Simulation summary

Compound & Symmetry & Method & Result & observed \\
\hline
cubic LiTiPdIn & F-43m, cubic & BEEF-vdW & elastic constant C44 77.28 GPa; Poisson's ratio (Hill average) 0.289; longitudinal speed of sound in a polycrystal 4.844 km/s; transverse speed of sound in a polycrystal 2.639 km/s; elastic Debye temperature 344.9 K & - \\
K2CdSiSe4 & I-42m & PET-OMAD-S (machine-learned potential) & elastic constant C44 7.83 GPa; Poisson's ratio (Hill average) 0.283; longitudinal speed of sound in a polycrystal 3.063 km/s; transverse speed of sound in a polycrystal 1.684 km/s; elastic Debye temperature 187.8 K & - \\
tetragonal RuGa2 & I4/mmm, tetragonal & GAM & elastic constant C44 170.2 GPa; Poisson's ratio (Hill average) 0.207; longitudinal speed of sound in a polycrystal 5.911 km/s; transverse speed of sound in a polycrystal 3.593 km/s; elastic Debye temperature 487.8 K & RuGa2 (orthorhombic TiSi2 type, Fddd): Debye temperature 450 K (ceramic, from elastic constants, ultrasonic pulse echo) \\
rhombohedral Ga5Al2P3Sb4 & R3m, rhombohedral & PET-OMAD-S (machine-learned potential) & elastic constant C44 27.17 GPa; Poisson's ratio (Hill average) 0.282; Vickers hardness (empirical estimate) 4.584 GPa; longitudinal speed of sound in a polycrystal 4.613 km/s; transverse speed of sound in a polycrystal 2.543 km/s; elastic Debye temperature 289.2 K & - \\
rhombohedral BaAlCu2 & R3m, rhombohedral & SevenNet-l3i5 (machine-learned potential) & elastic constant C44 8.31 GPa; Poisson's ratio (Hill average) 0.329; longitudinal speed of sound in a polycrystal 3.670 km/s; transverse speed of sound in a polycrystal 1.854 km/s; elastic Debye temperature 215.3 K & - \\
tetragonal BaCdPt2Al & I-4m2, tetragonal & SevenNet-l3i5 (machine-learned potential) & elastic constant C44 19.96 GPa; Poisson's ratio (Hill average) 0.395; longitudinal speed of sound in a polycrystal 3.197 km/s; transverse speed of sound in a polycrystal 1.333 km/s; elastic Debye temperature 157.9 K & - \\
hexagonal tungsten mononitride & P-6m2, hexagonal & PET-OMAD-S (machine-learned potential) & elastic constant C44 76.83 GPa; Poisson's ratio (Hill average) 0.354; longitudinal speed of sound in a polycrystal 5.635 km/s; transverse speed of sound in a polycrystal 2.681 km/s; elastic Debye temperature 415.3 K & - \\
rhombohedral ordered Cd0.6Hg0.4S0.8Te0.2 & R3m, rhombohedral & AM05 & elastic constant C44 8.40 GPa; Poisson's ratio (Hill average) 0.391; longitudinal speed of sound in a polycrystal 3.400 km/s; transverse speed of sound in a polycrystal 1.440 km/s; elastic Debye temperature 161.1 K & - \\
DyCoSi & P4/nmm & PET-OMat-S (machine-learned potential) & elastic constant C44 55.38 GPa; Poisson's ratio (Hill average) 0.241; longitudinal speed of sound in a polycrystal 4.558 km/s; transverse speed of sound in a polycrystal 2.663 km/s; elastic Debye temperature 339.9 K & - \\
rhombohedral SrSnS2 & R-3m, rhombohedral & PET-OMat-S (machine-learned potential) & elastic constant C44 39.68 GPa; Poisson's ratio (Hill average) 0.260; longitudinal speed of sound in a polycrystal 4.608 km/s; transverse speed of sound in a polycrystal 2.624 km/s; elastic Debye temperature 289.9 K & - \\
chalcopyrite CuBSe2 & - & GGA-PBEsol & elastic constant C44 66.16 GPa; highest zone-centre vibration of the computed cell 583.8 cm⁻¹; Poisson's ratio (Hill average) 0.279; longitudinal speed of sound in a polycrystal 5.428 km/s; transverse speed of sound in a polycrystal 3.005 km/s; elastic Debye temperature 390.6 K & - \\
tetragonal MgBeGe2As4 & I-4, tetragonal & MACE-MPA-0 (machine-learned potential) & elastic constant C44 36.89 GPa; Poisson's ratio (Hill average) 0.310; longitudinal speed of sound in a polycrystal 4.880 km/s; transverse speed of sound in a polycrystal 2.561 km/s; elastic Debye temperature 300.1 K & - \\